Calculated properties

| Crystal | Symmetry | Case | Method | Result | measured |
|---|---|---|---|---|---|
| CuAl2-type Ta2Ni | - | - | r2SCAN | modulus of rigidity (G) 98 GPa; tensile modulus 258 GPa | - |
| hexagonal MnTa3O6 | P6322 | point defect V_O[0] | r2SCAN | net magnetic moment of the vacancy supercell relative to the pristine supercell -1.15 Bohr magnetons | - |
| cubic Ni12Ga4C3 | Im-3m | - | r2SCAN | crystal density 8.38 g cm⁻³; cohesive energy Ec 4.86 eV atom⁻¹; electronic density of states at the Fermi level N(EF) 0.615 per eV per atom | - |
| WMoS4 | Pc | - | HSE06 | theoretical minimum direct band gap 2.03 eV; theoretical electronic band gap Eg with SOC included 1.41 eV | Mo0.5W0.5S2 (alloy, P63/mmc): smallest direct gap = 1.86 eV (300 K, A exciton transition energy, exciton binding not added); WMoS4 (alloy, P63/mmc): band gap = 1.4 eV (photoluminescence at ambient conditions) |
| spinel MgSc2Se4 | - | - | r2SCAN | mean atomic volume 24.9 A^3/atom | - |
| trigonal CsGaH3 | P-3m1 | - | r2SCAN | mean atomic volume 21.7 A^3/atom | - |
| monoclinic Zn2Al2Se5 | P21 | - | HSE06 | theoretical minimum direct band gap 3.19 eV | - |
| orthorhombic Y2Po3 | Fddd | - | r2SCAN | formation energy -1.38 eV atom⁻¹ | - |
| hexagonal BaO | P63/mmc | - | r2SCAN | bulk elastic modulus 74 GPa | BaO (Fm-3m): bulk modulus = 68.5 GPa |
| Li23Zr12N23 | R3 | - | r2SCAN | formation energy -1.28 eV atom⁻¹ | - |
| Ag3Hg2In | P-3m1 | - | r2SCAN | theoretical electronic band gap 0.00 eV | - |
| cubic TiV4O12 | P213 | - | r2SCAN+U | theoretical electronic band gap 2.06 eV | - |